Computed values

| compound | space group | case | theory | remark | result | measured |
|---|---|---|---|---|---|---|
| Ti3TaIn2 | P4/mmm | (110) surface, 9.3 Å film | DFT (PBEsol) | - | DOS within ~0.2 eV of E<sub>F</sub> 1.389 states/eV per atom | - |
| TmCsS<sub>2</sub> | R-3m, rhombohedral | (11-20) slab, 4.0 Å thin film | hybrid DFT (HSE06) | - | valence band maximum below the vacuum level 5.65 eV | - |
| BaMgO2 | Pnma | (001) surface, 12.0 Å film | sX-LDA | - | theoretical bandgap 3.97 eV | - |
| Cs2Te3 | Cmc21 | - | DFT (r2SCAN) | - | lattice parameter a 8.711 angstrom; lattice parameter b 12.35 angstrom; cell parameter along the c axis 8.759 angstrom | - |
| Zn<sub>7</sub>Mg<sub>5</sub>Ge<sub>6</sub>O<sub>24</sub> | P1, triclinic | - | SevenNet-l3i5 (machine-learned potential) | - | arithmetic mean of the Voigt and Reuss shear moduli 29.54 GPa; Hill-averaged Young's modulus 81.00 GPa; largest normal-mode wavenumber at the simulation cell's Brillouin-zone center 757.0 cm-1; formation energy referenced to the R-3 phases of Zn<sub>2</sub>GeO<sub>4</sub> and Mg<sub>2</sub>GeO<sub>4</sub> -2.157 meV per atom; isotropic Poisson ratio (VRH) 0.371; polycrystalline longitudinal sound velocity 6.006 km/s | - |
| W<sub>3</sub>NbSe<sub>5</sub>Te<sub>3</sub> | Cm, monoclinic | neutral V<sub>Te</sub> defect (site 3 of 3), calculated in a cell of 24 atoms | r2SCAN+rVV10 | - | mean outward relaxation of the nearest neighbours around the defect -0.190 angstrom; greatest distance moved by any host atom 0.244 angstrom | - |
| ZnCd<sub>2</sub>Te<sub>3</sub> | C2, monoclinic | (100) slab, 13.5 Å thin film | DFT (r2SCAN) | - | EA 3.75 eV | - |
| Al<sub>2</sub>CuAg<sub>2</sub> | R-3m, rhombohedral | (10-11) slab, 4.9 Å thin film | DFT (PBEsol) | - | DOS within ~0.2 eV of E<sub>F</sub> 0.466 states/eV per atom | - |
| Zn<sub>2</sub>Sc<sub>2</sub>O<sub>5</sub> | P-3m1, trigonal | (10-10) slab, 5.5 Å thin film | HISS | - | theoretical bandgap 4.12 eV | - |
| cubic perovskite barium zirconate | - | Ca<sub>Ba</sub> defect, 1 in every 7 substituted | DFT (r2SCAN) | - | substitution energy 0.88 eV | - |
| BaCoO<sub>3</sub> (barium cobaltite) | Cmcm, orthorhombic | - | DFT (PBEsol) | - | DOS within ~0.2 eV of E<sub>F</sub> 0.710 states/eV per atom; spin polarization ratio near the Fermi energy -74.86 %; largest atomic spin magnetic moment 0.678 μB | BaCoO3 (hexagonal, chains of face-sharing CoO6 octahedra, P63/mmc): ordered moment 0.53 μB (for Co, neutron powder diffraction) |
| AgMgCl<sub>3</sub> | R-3, rhombohedral | (11-20) slab, 9.7 Å thin film | DFT (r2SCAN) | - | valence band maximum below the vacuum level 7.22 eV | - |
| Cu<sub>4</sub>Pt<sub>5</sub>Co | P4/mmm, tetragonal | (101) slab, 10.8 Å thin film | hybrid DFT (HSE06) | doubtful: the cells may differ in a second way, such as a distortion that only some of them made, so their differences needn't come from the stated change | DOS within ~0.2 eV of E<sub>F</sub> 0.365 states/eV per atom; spin polarization ratio near the Fermi energy -3.02 %; largest atomic spin magnetic moment 2.471 μB | - |
| AgHfGe<sub>2</sub> | P4/nmm, tetragonal | - | DFT (PBEsol) | - | elastic tensor component C<sub>33</sub> 173.9 GPa; elastic tensor component C<sub>44</sub> 70.97 GPa; isotropic Poisson ratio (VRH) 0.276; polycrystalline longitudinal sound velocity 4.530 km/s; polycrystalline shear wave velocity 2.521 km/s; θ<sub>D</sub> from elastic constants 323.2 K | - |
| CuYSrSeTe<sub>2</sub> | Cmcm, orthorhombic | - | DFT (PBEsol) | - | mean atomic volume 26.4 A^3/atom | - |
| TiHf<sub>4</sub>C<sub>2</sub>N<sub>3</sub> | Immm, orthorhombic | - | SevenNet-l3i5 (machine-learned potential) | - | B<sub>0</sub> 251 GPa | - |
| SnGe4Si | Cm | (010) surface, 8.2 Å film, hydrogen-capped | DFT (r2SCAN) | - | surface formation energy with respect to the bulk and H<sub>2</sub> molecules 0.294 J/m^2 | - |
| CdO (cadmium oxide) | Pm-3n, cubic | - | hybrid DFT (HSE06) | - | theoretical smallest valence-to-conduction band gap at the same k-point 1.551 eV | CdO (Fm-3m): smallest direct gap 2.2 eV |
| Al<sub>4</sub>ZnAs<sub>4</sub>Se | R3m, rhombohedral | - | DFT (LDA) | doubtful | conduction-band effective mass 0.11 m_e | - |
| TlMgCsTe<sub>2</sub> | C2/m, monoclinic | (010) slab, 7.0 Å thin film | HSEsol | - | theoretical bandgap 2.33 eV | - |
| In<sub>2</sub>Sb<sub>4</sub>S<sub>8</sub>ClF | Cm, monoclinic | - | r2SCAN+D3(BJ) | - | formation enthalpy -0.74 eV atom⁻¹ | - |
| Y<sub>4</sub>MgTe<sub>5</sub> | I4/m, tetragonal | neutral Y<sub>i</sub> defect, calculated in a cell of 30 atoms | DFT (PBEsol) | - | DOS within ~0.4 eV of E<sub>F</sub> 0.573 states/eV per atom | - |
| W<sub>2</sub>TaHfC<sub>4</sub> | P-1, triclinic | - | DFT (r2SCAN) | - | DOS within ~0.4 eV of E<sub>F</sub> 0.225 states/eV per atom | - |
| HfPtSi | P21/m | - | r2SCAN+SOC | - | DOS within ~0.4 eV of E<sub>F</sub> 0.251 states/eV per atom | - |